First-principles data

monoclinic strontium chromate (P21/c, #14) by r2SCAN0 -> lattice constant a 6.705 Å, unit-cell edge length b 7.352 Å, c-axis lattice parameter 8.553 Å, crystallographic angle β 126.55 deg; vs experimental value: a = 7.065, b = 7.376, c = 6.741 Å (monazite-type, P21/n setting, powder XRD, on the paper's own axes)
CaC2-type lutetium dicarbide (I4/mmm, #139) by PBE0 -> lattice constant a 3.576 Å, c-axis lattice parameter 6.024 Å; vs experimental value: a = 3.563, c = 5.964 Å (CaC2 type, 297 K, neutron diffraction)
BaCuTeF (P4/nmm) by rVV10 -> lattice constant a 4.474 Å, c-axis lattice parameter 9.398 Å; vs experimental value: a = 4.43, c = 9.371 Å (cell quoted from ICSD entry 245624)
monoclinic LaCsP4O12 (P21, #4) by PBE -> lattice constant a 7.322 Å, unit-cell edge length b 9.428 Å, c-axis lattice parameter 8.976 Å, crystallographic angle β 99.44 deg
D03-ordered triiron aluminide by HSE06 -> lattice constant a 5.903 Å; vs experimental value: a = 5.792 Å (BiF3 type (D03))
copper by BEEF-vdW -> lattice constant a 3.670 Å; vs experimental value: a = 3.615 Å (ccp)
hexagonal In2BP3O12 (P63/m, #176) by vdW-DF2 -> lattice constant a 8.343 Å, c-axis lattice parameter 7.955 Å; vs experimental value: a = 8.17, c = 7.737 Å (293 K, diffraction)
hexagonal Al3Pd2Sm (P6/mmm, #191) by vdW-DF3-opt2 -> lattice constant a 5.401 Å, c-axis lattice parameter 4.215 Å; vs experimental value: a = 5.413, c = 4.2 Å (diffraction)
zircon-type neodymium vanadate by optB88-vdW -> lattice constant a 7.376 Å, c-axis lattice parameter 6.464 Å; vs experimental value: a = 7.331, c = 6.436 Å (zircon, powder XRD Rietveld)
half-Heusler SnPtTi by BEEF-vdW -> lattice constant a 6.255 Å; vs experimental value: a = 6.16 Å (diffraction)
BiMn2O5 (Pbam) by BLYP -> lattice constant a 7.735 Å, unit-cell edge length b 8.675 Å, c-axis lattice parameter 5.834 Å; vs experimental value: a = 7.54, b = 8.534, c = 5.766 Å (diffraction, on the paper's own axes)
monoclinic cesium dihydrogen phosphate (P21/m, #11) by PBE -> lattice constant a 4.976 Å, unit-cell edge length b 6.465 Å, c-axis lattice parameter 8.166 Å, crystallographic angle β 109.57 deg; vs experimental value: a = 7.912, b = 6.383, c = 4.88 Å (X-ray diffraction, on the paper's own axes)
tetragonal Ag2Lu (I4/mmm, #139) by PBE -> lattice constant a 3.676 Å, c-axis lattice parameter 9.203 Å; vs experimental value: a = 3.628, c = 9.113 Å (MoSi2 type)
monoclinic MnCuO2 by BEEF-vdW -> lattice constant a 5.795 Å, unit-cell edge length b 2.911 Å, c-axis lattice parameter 5.945 Å, crystallographic angle β 103.55 deg; vs experimental value: a = 5.592, b = 2.883, c = 5.892 Å (on the paper's own axes)
monoclinic CeTl2P2S7 (P21/c, #14) by OFR2 -> lattice constant a 9.505 Å, unit-cell edge length b 6.710 Å, c-axis lattice parameter 20.272 Å, crystallographic angle β 108.70 deg
tetragonal Au2Y (I4/mmm, #139) by BLYP -> lattice constant a 3.849 Å, c-axis lattice parameter 9.181 Å; vs experimental value: a = 3.691, c = 8.959 Å (MoSi2 type)